Calculated properties

Task: estimate the DFT-HSE06 result for tetragonal CdZnSn₂Sb₄ (I4̄).
Answer: calculated VBM–CBM gap 0.36 eV

Task: estimate the evGW0 result for orthorhombic BeGeN₂ (Pna2₁).
Answer: calculated VBM–CBM gap 5.72 eV
In experiments on BeGeN2 (Pmc21), the band gap is 4.9 eV (powder, diffuse reflectance).

Task: estimate the DFT-r2SCAN result for tetragonal ScC (I4̄2d).
Answer: calculated VBM–CBM gap 0.00 eV
In experiments on ScC (Fm-3m), the band gap is 0 eV (a metal, no gap).

Q: What does r²SCAN+rVV10 give for hexagonal Zr₆SnTe₂ (P6̄2m) (spin polarisation off)?
A: The calculated VBM–CBM gap is 0.00 eV.

Task: estimate the DFT-HSE06 result for PbSn2O6 (P321).
Answer: calculated VBM–CBM gap 1.57 eV

Q: What does QSGW give for hexagonal In₂Se₃ (P6₃mc)?
A: The calculated VBM–CBM gap is 1.16 eV.
As measured, In2Se3 (phase not stated) has a band gap of 1.3 eV (indirect, bulk).

Q: What does DFT-PBEsol give for BaTaO3 (Pm-3m)?
A: The calculated VBM–CBM gap is 0.00 eV.

Task: estimate the DFT-HSE06 result for cubic CsRbCa₂H₆ (Fm3̄m).
Answer: calculated VBM–CBM gap 4.37 eV

Q: What does DFT-HSE06 give for trigonal CsLi₂Tl₂ScF₈ (P3̄m1)?
A: The calculated VBM–CBM gap is 6.15 eV.

Task: estimate the r²SCANh result for orthorhombic GaSi₄As (P2₁2₁2₁).
Answer: calculated VBM–CBM gap 1.84 eV

Task: estimate the DFT-HSE06 result for tetragonal TlS (I4/mcm).
Answer: calculated VBM–CBM gap 1.07 eV
In the lab, TlS (I4/mcm) shows a band gap of 0.9 eV.

Q: What does DFT-HSE06 give for rhombohedral Cr₂S₃?
A: The calculated VBM–CBM gap is 1.34 eV.
Measurements on it find a band gap of 0.98 eV (powder, UV-Vis absorption).

Q: What does DFT-HSE06 give for Se8S (C2)?
A: The calculated VBM–CBM gap is 1.52 eV.

Task: estimate the r²SCAN+rVV10 result for tetragonal SrCuTeF (P4/nmm).
Answer: calculated VBM–CBM gap 1.80 eV

Q: What does r²SCAN+rVV10 give for rhombohedral NaBaTiTaO₆ (R3m)?
A: The calculated VBM–CBM gap is 2.52 eV.

Q: What does G0W0 with spin-orbit coupling give for orthorhombic NaLiCa₄Sb₂O₂ (Pmm2)?
A: The calculated VBM–CBM gap is 2.06 eV.